DFT results

[HSE06] GaCl2 (Pnna, No. 52): calculated band gap = 4.55 eV
[r²SCAN] HfMgGdRb3O6 (C2, No. 5): calculated band gap = 3.89 eV
[HSE06] Ga2MnS4 (I-4, No. 82): calculated band gap = 3.52 eV; vs experiment: band gap = 3.75 eV (single crystal, along c, spectroscopic ellipsometry)
[r2SCAN+rVV10] CaSn2Te4 (R-3m): calculated band gap = 0.00 eV
[r²SCAN] Ti2Fe4AlSb (P4/mmm): calculated band gap = 0.62 eV
[r2SCAN+U] V5TiMg12O18 (C2/m, No. 12): calculated band gap = 1.52 eV
[HSEsol] Al5AsP4 (Cmc2_1, No. 36): calculated band gap = 2.50 eV
[r2SCANh] NaTl7U2O10 (P1): calculated band gap = 2.44 eV
[HSE06] Nb6ScMgLiO11 (P3m1, No. 156): calculated band gap = 1.13 eV
[r²SCAN] CaYNi4 (F-43m): calculated band gap = 0.00 eV
[G0W0 with spin-orbit coupling] AlGaIn4Li2Sb4Te4 (P-42m, No. 111): calculated band gap = 1.12 eV
[HSE06] Cu3PSe3S (Pmn21): calculated band gap = 1.39 eV
[r²SCAN] Ru4B3 (P6_3mc, No. 186): calculated band gap = 0.00 eV
[r²SCAN] Sc3ZrC2NHF (R3m, No. 160): calculated band gap = 0.00 eV
[HSE06] CsSbSe2 (P2_1/c, No. 14): calculated band gap = 1.92 eV
[HSE06] HgSiS3 (Pnma, No. 62): calculated band gap = 2.93 eV
[r²SCAN] Ba2PbCeO6 (P21/c): calculated band gap = 2.51 eV
[G0W0 with spin-orbit coupling] chalcopyrite-ordered GaInAs2: calculated band gap = 0.64 eV; vs experiment: Ga0.5In0.5As (alloy, F-43m): band gap = 0.72 eV (polycrystal, 300 K, direct, n = 5e16 to 2.5e18 cm-3, photoconductivity)
[HSE06] SnGa2ZnP4 (I-4, No. 82): calculated band gap = 1.79 eV
[HSE06] Li2Mg5Ga4Te12 (Pc): calculated band gap = 2.42 eV
[HSE06] HfHgO3 (P-1, No. 2): calculated band gap = 3.99 eV
[HSE06] Cu3Si2AsSe4 (Cm, No. 8): calculated band gap = 0.42 eV
[HSE06] ZrGe2 (P6_222, No. 180): calculated band gap = 0.00 eV; vs experiment: ZrGe2 (oC12 (ZrSi2), Cmcm): band gap = 0 eV (a metal, no gap)
[HSE06+D3] Al2S3 (R-3c): calculated band gap = 3.42 eV; vs experiment: Al2S3 (α, P61): band gap = 4.1 eV (300 K)